DFT-r2SCAN predicts that the Ta-W-Pd compound Ta₅W₄Pd (P4/mmm, tetragonal) has a ΔE_f of -0.11 eV per atom.
DFT-r2SCAN gives the silver copper sulfide AgCuS (Pnma, orthorhombic) a ΔE_f of -0.19 eV per atom.
PET-OMat-S (machine-learned potential) gives ZrMn₆AlIn₃Sn₂ (P6̄m2, hexagonal) a ΔE_f of -0.03 eV per atom.
DFT-PBEsol gives the zirconium copper germanide Zr₂CuGe₄ (Cmcm, orthorhombic) a ΔE_f of -0.63 eV per atom.
DFT-PBEsol predicts that Ir2Ni12CuAg (Cmmm) has a ΔE_f of 0.09 eV per atom.
r2SCAN+SOC gives the yttrium zirconium nitride YZr₅N₆ (C2/m, monoclinic) (remark: doubtful: it includes the strain energy of another functional's geometry) a ΔE_f of -1.95 eV per atom.
DFT-PBEsol predicts that the Sc-Pt-Cu compound Sc₆PtCu₅ (Cmmm, orthorhombic) has a ΔE_f of -0.45 eV per atom.
MACE-MPA-0 (machine-learned potential) gives the Ca-Rh-Ir-Sn compound CaRhIrSn₂ (P4/nmm, tetragonal) a ΔE_f of -0.55 eV per atom.
rMS-RPBEl gives Ca2RuH6 (Fm-3m) a ΔE_f of -0.55 eV per atom.
DFT (LDA) predicts that YFe4P12 (Im-3) (remark: doubtful: it includes the strain energy of another functional's geometry) has a ΔE_f of -0.78 eV per atom.
PET-OMAD-S (machine-learned potential) predicts that Hg₂MgZn₃SSe₅ (Cm, monoclinic) has a ΔE_f of -0.60 eV per atom.
PET-OMAD-S (machine-learned potential) gives the Y-Pt-Ag compound Y₂PtAg (P4/mmm, tetragonal) a ΔE_f of -0.77 eV per atom.
r2SCAN+D3(BJ) gives AlInGa6Te4Se4 (P1) a ΔE_f of -0.51 eV per atom.
PET-OMat-S+D3(BJ) (machine-learned potential) predicts that the Ca-Sr-Zn-Bi compound CaSrZnBi₂ (Cmc2₁, orthorhombic) has a ΔE_f of -0.62 eV per atom.
MS-PBEl gives the W-Ir-Ga compound WIr₂Ga (P4/mmm, tetragonal) (remark: doubtful: it includes the strain energy of another functional's geometry) a ΔE_f of -0.39 eV per atom.
DFT-r2SCAN predicts that pyrite-type GeN₂ (Pa3̄, cubic) has a ΔE_f of 0.19 eV per atom.
LAK gives the lithium barium tantalum nitride Li₃Ba₂TaN₄ (C2/c, monoclinic) (remark: doubtful: it includes the strain energy of another functional's geometry) a ΔE_f of -1.03 eV per atom.
Experiment gives Bi2S3 (Pnma) a formation enthalpy of -143.1 kJ/mol (298 K, tabulated standard enthalpy of formation). vdW-DF3-opt2 predicts that the bismuth sulfide Bi₂S₃ (R3̄c, rhombohedral) (remark: doubtful: it includes the strain energy of another functional's geometry) has a ΔE_f of -0.43 eV per atom.
DFT-PBEsol predicts that Ir3RhSn2 (Pmn21) has a ΔE_f of -0.07 eV per atom.
DFT-PBEsol predicts that the Cu-Sn-Pb compound Cu₄SnPb₇ (P4̄3m, cubic) has a ΔE_f of 0.16 eV per atom.
DFT-r2SCAN gives the calcium zinc antimonide CaZn₂Sb₂ (Amm2, orthorhombic) (remark: doubtful: it includes the strain energy of another functional's geometry) a ΔE_f of -0.47 eV per atom.
SOGGA gives Heusler TiPd₂Al (remark: doubtful: it includes the strain energy of another functional's geometry) a ΔE_f of -0.76 eV per atom.
DFT-PBEsol gives the niobium molybdenum nitride Nb₅MoN₆ (P3̄1m, trigonal) a ΔE_f of -1.10 eV per atom.
optB88-vdW predicts that the hafnium titanium tin sulfide Hf₂TiSnS₈ (C2/m, monoclinic) has a ΔE_f of -1.41 eV per atom.
optB88-vdW predicts that cubic perovskite BaRuO₃ (remark: doubtful: it includes the strain energy of another functional's geometry) has a ΔE_f of -2.16 eV per atom.
r2SCAN+SOC predicts that the osmium ruthenium arsenide Os₇Ru₂As₆ (R3, rhombohedral) (remark: doubtful: it includes the strain energy of another functional's geometry) has a ΔE_f of 0.36 eV per atom.
PET-OMat-S (machine-learned potential) predicts that Mg2CdHgZn2Te6 (C2) has a ΔE_f of -0.54 eV per atom.
DFT-PBEsol predicts that the zirconium niobium boride Zr₅NbB₅ (C2/m, monoclinic) has a ΔE_f of -0.45 eV per atom.
MACE-MPA-0+D3(BJ) (machine-learned potential) predicts that Bi₂S₂Se (R3̄m, rhombohedral) has a ΔE_f of -0.46 eV per atom.
As measured, Sc2S3 (Fddd) has a formation enthalpy of -1171.5 kJ/mol (298 K). r2SCAN+D3(BJ) predicts that the scandium sulfide Sc₂S₃ (P3̄m1, trigonal) has a ΔE_f of -2.20 eV per atom.
r2SCAN+D3(BJ)+SOC predicts that Hf2MoPd (Fm-3m) has a ΔE_f of -0.42 eV per atom.
DFT (LDA) predicts that the zirconium niobium sulfide Zr₃NbS₈ (R3̄m, rhombohedral) (remark: doubtful: it includes the strain energy of another functional's geometry) has a ΔE_f of -1.50 eV per atom.